DFT results

antifluorite magnesium methanide, (001) plane strained biaxially by -1.5% | r2SCAN+D4 | computed min. direct gap: 2.187 eV
LiAlSe2 (lithium aluminum diselenide) (R-3m) | GGA-PBEsol | V/N: 18.4 Å³ per atom
TaPtSe3Te (Cm) | rVV10 | Voigt–Reuss–Hill shear modulus: 18.75 GPa | E_VRH: 48.57 GPa | Poisson's ratio νH in the Hill approximation: 0.295
BiN2F5 (Immm), sheared by +1.2% between the [010] and [100] axes | G0W0+BSE | binding energy Eb of the lowest-energy direct exciton: 3.548 eV | E_opt (first bright exciton): 4.177 eV | index of refraction at 589 nm (excitons included): 1.458
WAl4 (I4/m) | LDA (VWN) | DOS near EF (about ±0.2 eV): 0.517 states/eV per atom
3R-WS2 (R3m), -0.8% uniaxial strain along [1-100] | HSE06+D3 | V/N: 17.9 Å³ per atom [measured: unstrained WS2 (R3m): volume = 17.74 Å³/atom (diffraction)]
InAl3P3Sb (Amm2) | r2SCAN meta-GGA (remark: without LO-TO splitting) | ω_max(Γ): 395 cm⁻¹
Sn6Si3Ge (R3m) | MACE-MPA-0 (machine-learned potential) | V/N: 29.1 Å³ per atom
K2NaN9 (C2/m) | rev-vdW-DF2 | electron effective mass: 1.03 m_e
Si (elemental silicon) (Ia-3), (110) plane strained biaxially by +0.5% | GGA-PBEsol (remark: metallic, and in good metals electrons carry most of the heat; the lattice part leaves out scattering by electrons, so may be too high) | frequency of the lowest Γ-point optical mode (negative values denote imaginary frequencies): 150.1 cm⁻¹ | isotropic average of the lattice thermal conductivity tensor at 300 K: 15.37 W m-1 K-1 | average lattice thermal conductivity of the isotopically pure crystal at 300 K: 15.64 W m-1 K-1 [measured: unstrained Si (Ia-3): thermal conductivity = 20 W/(m K) (polycrystal, 300 K, measured total)]
C16 FeZr2 | HSE06 hybrid DFT | DOS near EF (about ±0.4 eV): 0.676 states/eV per atom
TiNiC (P-62m) | DFT-LDA | DOS near EF (about ±0.2 eV): 0.400 states/eV per atom
CdZn2In2O6 (R3m), (11-20) plane strained biaxially by -3% | r2SCAN meta-GGA | average in-plane normal stress (+ tensile, − compressive): -4.855 GPa
LaYIr2Al (C2) | SevenNet-0 (machine-learned potential) | V/N: 21.7 Å³ per atom
BeZnGe2P2As2 (P1) | r2SCAN+SOC (remark: doubtful: it includes the strain energy of another functional's geometry) | formation energy per atom: -0.27 eV atom⁻¹
BaMg (Pmma) | AM05 | V/N: 39.9 Å³ per atom
Sc2ZrMg (Pmm2) | PET-OMat-S (machine-learned potential) (remark: without LO-TO splitting) | ω_max(Γ): 236 cm⁻¹
CaMg5As4 (P-3m1), (10-10) plane strained biaxially by -4.5% | HSE06 hybrid DFT | computed min. direct gap: 1.963 eV | energy relative to the unstrained structure: 31.26 meV per atom | average in-plane normal stress (+ tensile, − compressive): -5.340 GPa
ZnCdAs2O7 (Cc) | MS-PBEl (remark: doubtful: it includes the strain energy of another functional's geometry) | formation energy per atom: -1.18 eV atom⁻¹
Sc2Te (P-3m1) | HSE06 hybrid DFT | computed energy band gap: 0.00 eV
Au3InSb2 (I4/mmm) | r2SCAN meta-GGA | V/N: 23.1 Å³ per atom
Ba2HfS2Se2 (I4/mmm) | PET-OMat-S (machine-learned potential) | V/N: 29.3 Å³ per atom
Sb2AsSe (C2/m) | HSE12 | computed energy band gap: 0.00 eV
Cu3ScIn2O6 (C2/m) | r2SCAN meta-GGA | electron effective mass: 0.61 m_e
ordered Hf0.5Zr0.5PtGa2 (Amm2) | HISS | computed energy band gap: 0.00 eV
LaRu2GeP (I4mm), +2% biaxial strain in the (001) plane | BLYP | DOS near EF (about ±0.2 eV): 0.429 states/eV per atom
RbLi2YCl6 (R-3), +1.8% shear strain between [0001] and [1-100] | GGA-PBEsol | energy relative to the unstrained structure: 0.156 meV per atom | τ_shear: 0.098 GPa
Ir2PtNi (I-4m2), +0.75% biaxial strain in the (001) plane | PET-OMat-S (machine-learned potential) | energy relative to the unstrained structure: 1.927 meV per atom | average in-plane normal stress (+ tensile, − compressive): 2.914 GPa
TiMo2Ru (I4/mmm) | r2SCAN+SOC | formation energy per atom: -0.25 eV atom⁻¹
TaCu3 (Pm-3m) | r2SCAN+SOC | DOS near EF (about ±0.2 eV): 1.320 states/eV per atom
Pb3CdS2Se2 (R3m), -1.5% axial strain in the [11-20] direction | GGA-PBEsol | V/N: 25.3 Å³ per atom
LaMn2GeSi (I4mm) | PBEsol+DMFT | max. long-lived d moment (PM state): 2.129 Bohr magnetons | largest instantaneous d-shell magnetic moment: 2.744 Bohr magnetons